Simulation summary

triclinic CuWO4, (100)-oriented surface, d_slab = 4.6 Å by HSE (remark: not the ground state) => VBM depth below vacuum 6.48 eV
PdAgF4 in C2/m, (100) surface, 7.1 Å film by r²SCAN => D(E) averaged from about 0.2 eV below to about 0.2 eV above E_F 0.201 states/eV per atom
ScInMnSe3 in Cmcm, (110) surface, 3.7 Å film by HISS (remark: not the ground state) => magnetic moment 0.83 μB/atom
Y2RhAl4Ge2 in I4/mmm, (100) surface, 4.2 Å film by GGA-PBEsol => work function Φ 3.94 eV
trigonal Ru2Ni2Cu in P-3m1 by GGA-PBEsol => D(E) averaged from about 0.4 eV below to about 0.4 eV above E_F 1.111 states/eV per atom
rhombohedral MgCd6Se3Te4 in R3m, neutral point defect V_{Te} (site 3 of 4), 42-atom supercell, elemental reference states by LDA (remark: doubtful: it includes the strain energy of another functional's geometry) => E_f 2.89 eV
BaSnBi2, slab cut parallel to the (001) plane, approximately 9 Å thick, indexed in the ordered unit cell, with As on the outermost Bi sites by rev-vdW-DF2 (remark: doubtful: the cells may differ in a second way, such as a distortion that only some of them made, so their differences needn't come from the stated change) => D(E) averaged from about 0.2 eV below to about 0.2 eV above E_F 0.592 states/eV per atom
tetragonal CaMg2Au2 in P4/mmm, neutral point defect Mg_{Au}, calculated in a cell of 30 atoms by optPBE-vdW => D(E) averaged from about 0.4 eV below to about 0.4 eV above E_F 0.476 states/eV per atom
tetragonal Sr2PdGa10 in I4/mmm, point defect K_{Sr}, on 1 of 4 sublattice sites by HSE => D(E) averaged from about 0.4 eV below to about 0.4 eV above E_F 0.246 states/eV per atom
tetragonal TiTa in P4/mmm, (110)-oriented surface, d_slab = 8.2 Å by EAM (force field) => γ_surf 1.92 J/m2
trigonal NbW2AlN4 in P3m1 by GGA-PBEsol => D(E) averaged from about 0.2 eV below to about 0.2 eV above E_F 0.437 states/eV per atom
cubic MgZrCo2 in Fm-3m, (110)-oriented surface, d_slab = 6.5 Å by r2SCAN+rVV10 => γ_surf 2.32 J/m2
SrY3Pd4 in Cm by MS0 (remark: doubtful: it includes the strain energy of another functional's geometry) => mixing energy relative to YPd and SrPd in the Cmcm structure 47.22 meV atom⁻¹
orthorhombic SrNi2Si in Pmmn, (100)-oriented surface, d_slab = 6.0 Å by HSE12s => work function Φ 3.20 eV
CuF3, nanosheet by HSE (remark: doubtful: two programs disagree under PBEsol) => theoretical energy gap between occupied and unoccupied states 3.782 eV
CaZr4Zn5 in P4/mmm, (101) surface, 6.6 Å film by r²SCAN => γ_surf 1.74 J/m2
tetragonal Sr2PdAg3Sb4 in P-4m2, neutral point defect V_{Pd}, 40-atom supercell, elemental reference states by GGA-PBEsol => E_f 1.10 eV
TlIn3ZrTe4 in P-1 by r²SCAN => mixing energy relative to Tl4ZrTe4 and In4ZrTe4 in the C2/m structure -3.411 meV atom⁻¹
paramelaconite (Cu4O3) by BLYP => D(E) averaged from about 0.4 eV below to about 0.4 eV above E_F 0.415 states/eV per atom, spin polarisation in the vicinity of the Fermi level 7.71 %, largest local spin magnetic moment μ_spin 0.298 Bohr magnetons [experiment: ordered moment = 0.46 μB (single crystal, for Cu, single-crystal neutron diffraction)]
monoclinic BaRu2O8 in C2/m, (110)-oriented surface, d_slab = 14.1 Å by r²SCAN => work function Φ 5.95 eV
ZrAsS in Immm, (100) surface, 5.4 Å film by r²SCAN => mean NN distance 2.506 Å, distance between the top and bottom atomic planes of the slab 4.366 Å, min. internuclear distance 2.415 Å
cubic Ti4CO3 in Pm-3m by GW (G₀W₀@PBEsol) => D(E) averaged from about 0.4 eV below to about 0.4 eV above E_F 0.578 states/eV per atom
tetragonal Zr2WGe2 in P4/mbm, point defect Ta_{Zr}, on 1 of 12 sublattice sites by mBEEF (remark: doubtful: it includes the strain energy of another functional's geometry) => substitution energy 1.33 eV
tetragonal Y5Bi4S in I4/m, (001)-oriented surface, d_slab = 12.3 Å by r2SCAN+SOC (remark: doubtful: it includes the strain energy of another functional's geometry) => γ_surf 0.48 J/m2